DFT results

compound & symmetry & system & functional & theoretical smallest direct gap [eV] & observed \\
\hline
In$_2$O$_7$Ti$_2$ (110) & C2/m, monoclinic & film thickness 5.2 Å & WC & 2.846 & - \\
AsFrLi$_2$ & - & (010) slab, around 14 Å in thickness, indices relative to the ordered structure's axes, outermost Li exchanged for Na & HSEsol & 0.590 & - \\
IrSeSn (100) & P2$_1$/c, monoclinic & film thickness 11.8 Å & N12-SX & 0.807 & - \\
LaLuO3 & R-3 & - & DFT-PBEsol & 4.135 & LaLuO3 (Pnma): optical gap = 5.6 eV (at an unstated temperature, on a single crystal) \\
Al$_3$BN$_2$P$_2$ (11-20) & P3m1, trigonal & film thickness 6.6 Å & HSE12s & 2.448 & - \\
Rb$_2$S$_4$ScY (11-20) & P-3m1, trigonal & film thickness 5.9 Å & BEEF-vdW & 1.560 & - \\
Al$_3$As$_4$Ga$_2$P & Imm2, orthorhombic & - & DFT-HSE06 & 2.059 & - \\
calcium dioxide & - & (001) slab, ~14 Å thick, outermost Ca replaced by Mg & HISS & 5.211 & - \\
WC-type SeZr (11-20) & - & film thickness 15.9 Å & DFT-HSE06 & 0.281 & - \\
InSiS3 & P-31m & sheet, 1 layer & HSE12s & 3.083 & - \\
SnGe2Se2Te & Cmc21 & (110) surface, 17.1 Å film & HSEsol & 1.198 & - \\
AsO$_6$PbV (11-20) & P312, trigonal & film thickness 7.5 Å & DFT-PBEsol & 1.751 & - \\
Ge$_5$Sn (010) & P2$_1$/m, monoclinic & d$_{slab}$ = 4.1 Å, hydrogen termination & DFT-HSE06 & 2.662 & - \\
HfS$_4$Sr$_2$ (100) & Pbam, orthorhombic & film thickness 10.9 Å & DFT-PBEsol & 1.453 & - \\
Hg$_2$SiTe$_4$ (101) & I-42m, tetragonal & film thickness 11.1 Å & HISS & 2.224 & - \\
Y2CI2 & R-3m & - & r2SCAN+D3(BJ) & 1.147 & - \\